First-principles data

According to GGA-PBEsol, trigonal lithium rhodium selenide (LiRhSe2) (P-3m1) has a hole effective mass (harmonic mean over directions) of 0.580 m_e, a G_H of 35.97 GPa, a polycrystalline Young's modulus (Hill) of 90.70 GPa, a stiffness matrix element C11 of 148.7 GPa and a stiffness matrix element C12 of 54.13 GPa.
According to GGA-PBEsol, trigonal As2B3Sb (P3m1) has a volume of 15.1 Å^3/atom.
At the GGA-PBEsol level, Hf3RuGa2 (P4/mmm) (remark: without LO-TO splitting) shows an ω_max(Γ) of 183 cm⁻¹.
At the PBEsol+DMFT level, TiV2O4 (Imma) shows a largest long-lived d-shell local moment in the paramagnetic state of 2.885 μB and a largest equal-time local magnetic moment of any d shell of 2.973 μB.
At the HSE level, monoclinic AsGa3PSb (Cm) shows a theoretical energy gap of 0.42 eV.
According to GGA-PBEsol, SnGe5N8 (F-43m) (+0.8% biaxial strain in the (001) plane) (remark: without LO-TO splitting) has an ω_max(Γ) of 869 cm⁻¹.
According to r²SCAN, orthorhombic copper silicide (CuSi) (Immm) has a heat of formation of 0.08 eV atom⁻¹.
According to SOGGA, tetragonal As2Ba2OPb2 (I4/mmm) (in the unit cell of Ba2Ca2As2O) has a N(E) within ~0.2 eV of E_F of 0.144 states/eV per atom.
At the r²SCAN level, VRuPtPd (Pmmm) shows a wavenumber of the lowest-lying optical phonon at the Brillouin zone centre (negative if imaginary) of 16.70 cm⁻¹.
According to GGA-PBEsol, hexagonal potassium selenide (KSe) (P6_3/mmc) (remark: doubtful) has a static ε_r of 7.4.
At the r²SCAN level, orthorhombic silver aluminum sulfide (AgAlS2) (Pna2_1) shows a volume of 21.3 Å^3/atom. When AgAlS2 (P3m1) is measured, the volume is 18.14 Å³/atom (diffraction).
According to r²SCAN, tetragonal lithium silver bismuth sulfide (Li2AgBiS4) (I-42m) has a wavenumber of the lowest-lying optical phonon at the Brillouin zone centre (negative if imaginary) of 52.00 cm⁻¹.
At the GGA-PBEsol level, hexagonal MoRh2 intermetallic (P6_3/mmc) shows a volume of 14.3 Å^3/atom.
At the GGA-PBEsol level, RbCu3SSe (P3m1) shows a m_e* of 0.43 m_e.
According to HSE, cubic molybdenum iron cobalt silicide (MoFeCoSi) (F-43m) has a N(E) within ~0.2 eV of E_F of 0.411 states/eV per atom, a near-E_F spin polarization of 86.89 %, a G_H of 72.41 GPa, a polycrystalline Young's modulus (Hill) of 195.5 GPa, a stiffness matrix element C11 of 260.6 GPa and a stiffness matrix element C12 of 196.0 GPa.
At the LDA level, HfPd6Zn (P4/mmm) shows a theoretical energy gap of 0.00 eV.
According to PET-MAD-S 1.6+D3(BJ) (machine-learned potential), trigonal Cd5Se3Te3Zn (P3m1) has a heat of formation of -0.63 eV atom⁻¹.
According to r²SCAN+rVV10, cubic Cr2Co intermetallic (Fd-3m) (biaxial ε_∥ = -1.5%, (111) plane) has an E_strain of 7.166 meV atom⁻¹ and an average in-plane normal stress (+ tensile, − compressive) of -6.906 GPa.
According to LAK, CuNiP (F-43m) has a N(E) within ~0.2 eV of E_F of 0.589 states/eV per atom and a Fermi-surface average of v_F of 6.359 10⁵ m/s.
According to LDA, cubic Ga2La6NO (Fm-3m) has a heat of formation of -1.25 eV atom⁻¹.
According to HSE, monoclinic BiMg2P3Si2 (C2) has a theoretical energy gap of 1.43 eV.
At the PET-OMat-S (machine-learned potential) level, cubic gold tin antimonide (AuSnSb) (F-43m) shows a heat of formation of -0.08 eV atom⁻¹.
At the PBEsol+U level, cubic aluminum tantalum oxide (AlTaO4) (F-43m) shows a wavenumber of the lowest-lying optical phonon at the Brillouin zone centre (negative if imaginary) of 54.40 cm⁻¹.
According to PET-OMat-S (machine-learned potential), trigonal Ge2Si3Sn3 (P3m1) (pressure: 2 GPa) (remark: without LO-TO splitting) has an ω_max(Γ) of 370 cm⁻¹.
At the r²SCAN level, tetragonal TiMnPt2 intermetallic (I4/mmm) shows a N(E) within ~0.2 eV of E_F of 0.698 states/eV per atom, a Fermi-surface average of v_F of 3.502 10⁵ m/s, a near-E_F spin polarization of -44.07 % and a maximum local spin moment of 3.973 μB.
At the GGA-PBEsol level, hexagonal potassium gallium silicide (KGaSi) (P6_3/mmc) (remark: doubtful: the gap is so narrow that the bands may be inverted) shows a m_e* of 0.30 m_e.
At the LDA+SOC level, 3R-MoS2 (-2% [1-100] uniaxial strain) shows an E_strain of 4.926 meV atom⁻¹ and a uniaxial normal stress (compression negative) of -4.707 GPa.
According to r²SCAN, orthorhombic As4Mg3Rb2Si (C222) has a volume of 27.2 Å^3/atom.
According to PET-MAD-S 1.6 (machine-learned potential), YTaAl4 (F-43m) has a compression modulus of 108 GPa.
At the revTPSS level, cubic titanium ruthenium iron germanide (TiRuFeGe) (F-43m) shows a volume of 12.7 Å^3/atom.
At the GGA-PBEsol level, Cs4SeTe (R-3m) (remark: doubtful) shows a hole effective mass (harmonic mean over directions) of 1.982 m_e.
According to SCAN, Mg3PI3 (Pm) has a heat of formation of -1.08 eV atom⁻¹.